| formula | symmetry | method | result | experiment |
|---|---|---|---|---|
| Ga1 Se1 Te1 Tl1 | Fmmm | DFT-PBE | hole effective mass (harmonic mean over directions) 0.500 m₀ | - |
| γ-CuTi-type TiAg | - | DFT (r2SCAN) | unit-cell edge length a 2.900 Å; lattice parameter c 8.150 Å; volumetric mass density 7.548 g/cm^3; mean nearest-neighbor separation 2.844 Å | a = 2.903 Å |